HSE06@PBE run on rhombohedral Bi₂O₂Se in R3m, using the Bi₂O₂Te cell parameters finished: calculated bandgap energy = 1.75 eV
PBE run on hexagonal AlNbW in P6̄m2 finished: calculated bandgap energy = 0.00 eV
r²SCAN+rVV10 run on monoclinic PtS₅SeSn₂ in Cm, +3% biaxial strain in (100), no Poisson relaxation finished: calculated bandgap energy = 1.10 eV
HSE06@PBE run on Si2GeO6 in C222, +2% biaxial strain in the (001) plane, other dimensions held finished: calculated bandgap energy = 6.39 eV
PBEsol run on orthorhombic CuSScTe in Pmm2, uniaxial strain ε = -3% along [001] finished: calculated bandgap energy = 0.00 eV
PBEsol run on cubic NiTi₂ in Fm3̄m finished: calculated bandgap energy = 0.00 eV
HSE06@PBE run on rhombohedral AlInN₂ in R3m, pressurized to 8 GPa finished: calculated bandgap energy = 2.06 eV; vs experimental value: Al0.5In0.5N (alloy, wurtzite, P63mc): optical gap 2.56 eV (film, sputtered on sapphire, degenerate n-type 10^20-10^21 cm-3, Burstein-Moss shifted)
HSE06@PBE run on SSeSn, two-dimensional crystal, uniaxial strain of +0.75% in the sheet plane, transverse to the shortest primitive vector finished: calculated bandgap energy = 1.61 eV
HSE06 run on tetragonal Ba₂O₆TiZr in P4/mmm finished: calculated bandgap energy = 3.60 eV; vs experimental value: Ba2O6TiZr (alloy, Pm-3m): band gap 3.3 eV (diffuse reflectance)
PBE run on cuprite-type Ag₂O (remark: doubtful: so small a gap may close between the k-points) finished: calculated bandgap energy = 0.04 eV; vs experimental value: band gap 1.2 eV (300 K)
PBE0@PBE run on cubic Ga₂O₃ in Ia3̄, pressurized to 10 GPa finished: calculated bandgap energy = 4.95 eV; vs experimental value: Ga2O3 (C2/m) at ambient pressure: band gap 4.9 eV (direct)
GW (G0W0@PBE) run on cubic CaHfO₃ finished: calculated bandgap energy = 5.18 eV
HSE06@PBE run on WMoO4 in P-6m2, -1% biaxial strain in the (0001) plane finished: calculated bandgap energy = 1.46 eV
LDA run on trigonal S₆TiZr₂ in P3̄m1 finished: calculated bandgap energy = 0.00 eV
rSCAN run on Cu3PS4 in Pmn21 finished: calculated bandgap energy = 1.43 eV
GW (G0W0@PBE) run on tetragonal Si₂Sn in I4̄m2, ε_biax = +1.6% in the (110) plane finished: calculated bandgap energy = 0.60 eV
GW (G0W0@PBE) run on tetragonal InN₂Sc in P4/mmm finished: calculated bandgap energy = 1.21 eV
r²SCAN+rVV10 run on rhombohedral C₂TaTi in R3̄m finished: calculated bandgap energy = 0.00 eV
GW (G0W0@PBE) run on hexagonal Be₂ClN₂Y in P6̄m2, ε_biax = -0.8% in the (0001) plane finished: calculated bandgap energy = 2.63 eV
revTPSS run on Ga2AlAs2Sb in Imm2, +1.5% uniaxial strain along [100] finished: calculated bandgap energy = 0.53 eV
HSEsol run on orthorhombic Ag₅Cl₂PS₄ in Amm2 finished: calculated bandgap energy = 2.55 eV; vs experimental value: band gap 2.71 eV (powder, UV-vis-NIR diffuse reflectance)
LDA run on orthorhombic Nb₂Se₅ in Pbam (remark: doubtful: the gap is so narrow that the bands may be crossed or inverted) finished: calculated bandgap energy = 0.14 eV
HSE06@PBE run on rhombohedral Li₂NbO₆Ta in R3̄ finished: calculated bandgap energy = 4.82 eV
WC run on monoclinic C₅Hf₆ in C2/m finished: calculated bandgap energy = 0.00 eV